Computed values

InAlGa2P3As [Pm] by HSE06 hybrid DFT → calculated Eg (direct) 1.906 eV
Na6O2S [P-31m] by DFT (PBEsol) → calculated bandgap 1.0 eV
ZrNiAuAl [P-3m1] by HSE06 hybrid DFT → D(E) averaged from about 0.2 eV below to about 0.2 eV above EF 0.377 states/eV per atom, VRH shear modulus G 72.17 GPa, Hill Young's modulus EH 187.1 GPa, elastic modulus C11 261.8 GPa, elastic modulus C12 108.6 GPa, elastic modulus C13 94.13 GPa
Sr2Y2LiAgSe6 [Amm2] by HSE06 hybrid DFT → mass density 5.128 g cm⁻³, nearest-neighbor distance averaged over all atoms 2.696 angstrom, unit cell dimension a 10.69 angstrom, unit-cell parameter b 4.166 angstrom, c 13.69 angstrom, average distance from the Li site to its 4 nearest neighbors 2.495 angstrom
delafossite PdCoO2 [R-3m], +0.8% biaxial strain in the (10-10) plane by HSE06 hybrid DFT → calculated bandgap 0.0 eV; vs measured: unstrained PdCoO2 (R-3m): band gap = 0 eV (a metal, no gap)
In2GeS [R-3m], cell parameters taken from In2SiS by r2SCAN meta-GGA → nearest-neighbor distance averaged over all atoms 2.789 angstrom, average distance from the Ge site to its 6 nearest neighbors 2.782 angstrom
Na4Be4AsP3 [I4mm], 9 GPa by DFT (PBEsol) → cell volume per atom 14 Å³ per atom
ZnPbF6 [R-3] by DD-PBE0 → calculated Eg (direct) 4.635 eV
Ti4C3 [C2/m] by DFT (PBEsol) → D(E) averaged from about 0.2 eV below to about 0.2 eV above EF 0.388 states/eV per atom
zinc-blende SiGe [F-43m] by r2SCAN meta-GGA → cell volume per atom 21 Å³ per atom
AlVO4 [P2/c] by TPSSh → calculated Eg (direct) 2.432 eV
CdN6 [C2] by r2SCAN meta-GGA → calculated bandgap 2.7 eV
La3As2Te [Immm] by DFT (PBEsol) → Debye characteristic temperature from elastic data 260.0 K
TiSn2 [I4/mcm] by DFT (PBEsol) → D(E) averaged from about 0.4 eV below to about 0.4 eV above EF 0.794 states/eV per atom, highest Gamma-point phonon wavenumber of the calculated cell 278.1 cm-1
HfV2WO10 [P4] by PBEsol+U (remark: doubtful) → electron band mass 1.09 m₀
Ba2CaMoO6 [C2/m] by HISS → calculated Eg (direct) 4.333 eV
Nb2C (diniobium carbide) [P-3m1], uniaxial [0001] strain of -3.6% by MS1 → calculated bandgap 0.0 eV; vs measured: unstrained NbC0.5 (alloy, orthorhombic): band gap = 0 eV (a metal, no gap)
Na2InSbI6 [R3] by r2SCAN meta-GGA → average ε∞ 5.581, direction-averaged n(0) 2.362
Tl2MnSnSe4 [I-42m] by r2SCAN meta-GGA → total magnetic moment per atom 0.0 μB per atom
LaZnGa2 [R-3m] by PET-OMAD-S (machine-learned potential) → formation energy per atom -0.5 eV atom⁻¹
CaPdSn [P4/nmm], cell parameters taken from CaNiSn by r2SCAN meta-GGA → calculated bandgap 0.0 eV
Ca4Pt [Pm-3m] by DFT (PBEsol) → minimum optical phonon frequency ω_min at the Γ point (imaginary modes negative) 55.31 cm-1
TiGe [Cmcm] by r²SCAN+rVV10 → cell volume per atom 18 Å³ per atom
Na2ThP2 [P-3m1] by PET-OMat-S+D3(BJ) (machine-learned potential) (remark: without LO-TO splitting) → maximum zone-center phonon frequency (no LO-TO splitting) 263 cm-1
In3Al2GaP6 [C2/m] by r2SCAN meta-GGA → cell volume per atom 19 Å³ per atom
Nb3Mo [P4/mmm] by vdW-DF3-opt1 → D(E) averaged from about 0.4 eV below to about 0.4 eV above EF 1.137 states/eV per atom
TaPt2Se5Te [Cm] by r²SCAN+D3(BJ) → D(E) averaged from about 0.4 eV below to about 0.4 eV above EF 0.272 states/eV per atom
Mg2HgZn5S8 [P3m1] by PET-OMat-S+D3(BJ) (machine-learned potential) → formation energy per atom -0.9 eV atom⁻¹
CaGeN [P4/nmm] by MACE-MPA-0 (machine-learned potential) → cell volume per atom 16 Å³ per atom
Sr2PtAuZn2Si4 [C222] by r²SCAN+rVV10+SOC → formation energy per atom -0.6 eV atom⁻¹
Y2HfGa5 [I4mm] by DFT (PBEsol) → formation energy per atom -0.6 eV atom⁻¹
K4Cu4SeS3 [Imm2], -1.2% biaxial strain in the (010) plane by DFT (PBEsol) (remark: without LO-TO splitting) → maximum zone-center phonon frequency (no LO-TO splitting) 346 cm-1